DFT results

- BaAgGa₃ (space group No. 107): OFR2 formation energy from the elements -0.40 eV atom⁻¹
- SrSnO₃ (space group No. 63): r²SCAN Voigt–Reuss–Hill shear modulus 79.83 GPa, polycrystalline Young's modulus (Hill) 201.9 GPa, VRH Poisson's ratio 0.265, vL (polycrystal) 6.271 km s⁻¹, polycrystalline transverse sound velocity 3.547 km s⁻¹
- CaLaAuIn (space group No. 216): HSE DOS within ~0.2 eV of EF 0.490 states/eV per atom, Fermi-surface average of vF 6.192 10⁵ m/s, Voigt–Reuss–Hill shear modulus 19.38 GPa, polycrystalline Young's modulus (Hill) 51.65 GPa, C11 64.98 GPa, C12 44.59 GPa
- rocksalt InN, -1% uniaxial strain along [111]: HSE calculated Eg (direct) 1.922 eV, strain energy per atom 1.314 meV atom⁻¹, uniaxial stress (tension positive) -3.364 GPa; vs measured: unstrained InN (wurtzite, P63mc): band gap 0.7 eV (298 K, approximate)
- La3TaO7 (space group C2221): PBEsol0 calculated VBM–CBM gap 5.99 eV; vs measured: La3TaO7 (orthorhombic weberite, Cmcm): band gap 4.6 eV
- Pd4AuIn (space group C2/m), at 12 GPa: vdW-DF-cx calculated VBM–CBM gap 0.00 eV
- CdZn₄S₃Te₂ (space group No. 160), at 1 GPa: r2SCAN+rVV10+SOC calculated Eg (direct) 0.545 eV
- Cu₃Al (space group No. 123): r²SCAN DOS within ~0.4 eV of EF 0.284 states/eV per atom
- wurtzite MgTe, at 4 GPa: sX-LDA mean atomic volume 29.2 A^3/atom; vs measured: MgTe (P63mc) at ambient pressure: volume 32.42 Å³/atom (diffraction)
- Mg₄SnGeO₈ (space group No. 216): GGA-PBEsol mean atomic volume 10.7 A^3/atom
- ordered Ga₀.₅Al₀.₅N (space group No. 166), +2.4% uniaxial strain along [11-20], other dimensions held: HSE calculated VBM–CBM gap 3.31 eV
- RbKSb₂S₄ (space group No. 5), -0.8% biaxial strain in the (001) plane: r²SCAN lowest zone-center optical phonon frequency (negative if imaginary) 39.31 cm-1
- PbGe₁₂Si₃ (space group No. 156): GFN1-xTB (tight binding) DOS within ~0.4 eV of EF 0.116 states/eV per atom, Voigt–Reuss–Hill shear modulus 28.15 GPa, polycrystalline Young's modulus (Hill) 73.99 GPa, C11 105.8 GPa, C12 48.45 GPa, C13 42.06 GPa
- Ca₂Sn₂AsP (space group No. 99): r²SCAN room-temperature resistivity 31.3 uOhm cm
- PtAgCuAl₃ (space group No. 25): GGA-PBEsol formation energy from the elements -0.32 eV atom⁻¹
- ScTiCu₄In₂ (space group No. 123): PET-OMat-S (machine-learned potential) formation energy from the elements -0.22 eV atom⁻¹
- Ir₂RhCo₂ (space group No. 63): PET-OMat-S (machine-learned potential) mean atomic volume 12.9 A^3/atom
- V2CuAl (space group P4/mmm): revTPSS mean atomic volume 12.9 A^3/atom
- ordered Mg₀.₅Cd₀.₅S (space group No. 59): GGA-PBEsol lowest zone-center optical phonon frequency (negative if imaginary) 62.46 cm-1, orientation-averaged phonon thermal conductivity at room temperature 3.784 W m⁻¹ K⁻¹, κl,avg (300 K, no isotope scattering) 3.801 W m⁻¹ K⁻¹
- MgLaPt (space group P4/nmm): GGA-PBEsol lowest zone-center optical phonon frequency (negative if imaginary) 60.20 cm-1, ρph(300 K) in the ab plane 26.19 uOhm cm, phonon contribution to the c-axis resistivity at room temperature 57.80 uOhm cm, e-ph coupling constant 0.486, electronic mean free path at room temperature 4.954 nm
- Ca₄LaB₃O₁₀ (space group No. 8), at 2.5 GPa: GGA-PBEsol calculated Eg (direct) 4.444 eV
- AuCu2SbS4 (space group I-42m): HSEsol Voigt–Reuss–Hill shear modulus 14.15 GPa, polycrystalline Young's modulus (Hill) 40.07 GPa, C11 100.9 GPa, C12 70.50 GPa, C13 67.97 GPa, C33 99.39 GPa
- Ga2AlN2Sb (space group P3m1): revTPSS (remark: doubtful: it includes the strain energy of another functional's geometry) formation energy from the elements -0.45 eV atom⁻¹
- NbW₂Mo (space group No. 216): LDA (remark: without LO-TO splitting) ω_max(Γ) 254 cm-1